DFT results

Crystal; Space group; System; Theory; Remark; Result; expt.
MnTlF₃; Pm3̄m, no. 221; -; MACE-MPA-0 (machine-learned potential); not the ground state; "longitudinal wave velocity of the polycrystalline aggregate 3.823 km/s; polycrystalline shear wave velocity 2.017 km/s; Debye temperature from elastic constants 265.4 K"; -
ZnSe; Fm-3m; -; r²SCAN+D3(BJ); -; "longitudinal wave velocity of the polycrystalline aggregate 4.705 km/s; polycrystalline shear wave velocity 2.608 km/s; Debye temperature from elastic constants 327.6 K"; ZnSe (F-43m): longitudinal speed of sound 4.58 km/s, transverse speed of sound 2.46 km/s, Debye temperature 271 K (calorimetric, low-temperature heat capacity)
A15 Mo₃Si; -; -; PW91; -; "longitudinal wave velocity of the polycrystalline aggregate 6.897 km/s; polycrystalline shear wave velocity 3.787 km/s; Debye temperature from elastic constants 510.6 K"; Debye temperature 560 K (polycrystal, calorimetric, low-temperature specific heat)
PbCa₃Se; Pm3̄m, no. 221; at 1 GPa; RPBE+D3; doubtful: differences from other cells or methods may come from unequal k-meshes, smearings or other settings; "longitudinal wave velocity of the polycrystalline aggregate 4.043 km/s; polycrystalline shear wave velocity 2.397 km/s; Debye temperature from elastic constants 246.9 K"; -
3C-SiC; -; -; vdW-DF-cx; -; "longitudinal wave velocity of the polycrystalline aggregate 12.21 km/s; polycrystalline shear wave velocity 7.743 km/s; Debye temperature from elastic constants 1155 K"; "longitudinal speed of sound 11.2 km/s (cubic), Debye temperature 1200 K (3C); SiC (phase not stated): transverse speed of sound 7.2 km/s (ceramic, armour-grade tile, density 3.155 g/cm3, ultrasonic)"
4H-Ag; P6₃/mmc, no. 194; started as P63/mmc; SCC-DFTB (tight binding); -; "longitudinal wave velocity of the polycrystalline aggregate 3.644 km/s; polycrystalline shear wave velocity 1.183 km/s; Debye temperature from elastic constants 149.6 K"; Ag (Fm-3m): longitudinal speed of sound 3.65 km/s (polycrystal, 295 K), transverse speed of sound 1.59 km/s (polycrystal, 293 K), Debye temperature 225 K (compiled low-temperature limit)
L12 Pd₃La; Pm3̄m, no. 221; -; PET-MAD-S 1.6 (machine-learned potential); -; "longitudinal wave velocity of the polycrystalline aggregate 3.989 km/s; polycrystalline shear wave velocity 2.062 km/s; Debye temperature from elastic constants 259.9 K"; -
B1 InN; -; -; GFN1-xTB (tight binding); -; "longitudinal wave velocity of the polycrystalline aggregate 5.430 km/s; polycrystalline shear wave velocity 3.107 km/s; Debye temperature from elastic constants 423.0 K"; InN (P63mc): Debye temperature 660 K (calorimetric, fit over narrow temperature range, heat capacity Debye fit)
rocksalt ZnO; -; -; SevenNet-l3i5 (machine-learned potential); -; "longitudinal wave velocity of the polycrystalline aggregate 6.165 km/s; polycrystalline shear wave velocity 3.011 km/s; Debye temperature from elastic constants 464.3 K"; "ZnO (wurtzite, P63mc): transverse speed of sound 2945 m/s; ZnO (zincite, P63mc): longitudinal speed of sound 6.4 km/s, Debye temperature 410 K (from elastic constants)"
B2 RuZr; Pm-3m; -; PET-OMat-S (machine-learned potential); -; "longitudinal wave velocity of the polycrystalline aggregate 5.619 km/s; polycrystalline shear wave velocity 2.977 km/s; Debye temperature from elastic constants 381.6 K"; -
L12 Au3Ni; Pm-3m; -; EAM (force field); -; "longitudinal wave velocity of the polycrystalline aggregate 3.534 km/s; polycrystalline shear wave velocity 1.497 km/s; Debye temperature from elastic constants 201.7 K"; -
elpasolite-type InAgCs₂F₆; -; -; GGA-PBEsol; -; longitudinal wave velocity of the polycrystalline aggregate 3.484 km/s; -
Cu; -; -; DFT-LDA; doubtful; "longitudinal wave velocity of the polycrystalline aggregate 5.431 km/s; polycrystalline shear wave velocity 2.593 km/s; Debye temperature from elastic constants 391.8 K"; longitudinal speed of sound 5.01 km/s (approximate), transverse speed of sound 2.26 km/s (polycrystal, 293 K), Debye temperature 343 K (fcc)
HgMg₂Li; Fm3̄m, no. 225; -; MACE-MPA-0 (machine-learned potential); -; "longitudinal wave velocity of the polycrystalline aggregate 3.420 km/s; polycrystalline shear wave velocity 1.840 km/s; Debye temperature from elastic constants 227.4 K"; -
In₃La; Pm3̄m, no. 221; -; MACE-MPA-0 (machine-learned potential); -; "longitudinal wave velocity of the polycrystalline aggregate 3.496 km/s; polycrystalline shear wave velocity 2.052 km/s; Debye temperature from elastic constants 224.3 K"; Debye temperature 170 K (AuCu3 type, calorimetric, specific heat)
Heusler Co2MnSi; Fm-3m; on the lattice of Co2MnGa; MACE-MPA-0 (machine-learned potential); -; "longitudinal wave velocity of the polycrystalline aggregate 5.934 km/s; polycrystalline shear wave velocity 3.325 km/s; Debye temperature from elastic constants 483.4 K"; unstrained Co2MnSi (Fm-3m): Debye temperature 520 K (calorimetric, low-temperature specific heat)